First-principles data

## cubic W₄GaS₈ (001) surface [F-43m], t_film = 9.8 Å
revPBE results
electronic DOS in a window of about ±0.2 eV centered on the Fermi energy: 0.363 states/eV per atom

## orthorhombic PtPdGe₂ [Pmc2₁]
DFT (PBE) results
electronic DOS in a window of about ±0.2 eV centered on the Fermi energy: 0.264 states/eV per atom

## tetragonal CaCo₂As₂ [I4/mmm]
DFT (PBE) results
electronic DOS in a window of about ±0.2 eV centered on the Fermi energy: 0.552 states/eV per atom
spin polarisation near the Fermi level: 21.32 %
maximum local spin moment: 0.655 μ_B
observed: ordered moment 0.37 μB (for Co, 10 K, saturation magnetisation)

## CoNi2Si6 [P-3m1], (10-10) surface, 13.0 Å film
DFT (PBEsol) results
electronic DOS in a window of about ±0.2 eV centered on the Fermi energy: 0.306 states/eV per atom

## monoclinic NbSn₂Se₆ [C2/m], sheet, 1L nanosheet
PBE+D3(BJ) results
electronic DOS in a window of about ±0.2 eV centered on the Fermi energy: 0.230 states/eV per atom

## orthorhombic SnSi₂CGe₂ (100) surface [Imm2], t_film = 7.5 Å
r²SCAN+rVV10 results
remark: doubtful
electronic DOS in a window of about ±0.2 eV centered on the Fermi energy: 0.179 states/eV per atom

## cubic MoC [F-43m]
DFT (PBE) results
electronic DOS in a window of about ±0.2 eV centered on the Fermi energy: 0.610 states/eV per atom
⟨vF⟩: 3.873 10⁵ m/s

## hexagonal PtCu (11-20) surface [P-6m2], t_film = 8.2 Å
optB88-vdW results
electronic DOS in a window of about ±0.2 eV centered on the Fermi energy: 0.821 states/eV per atom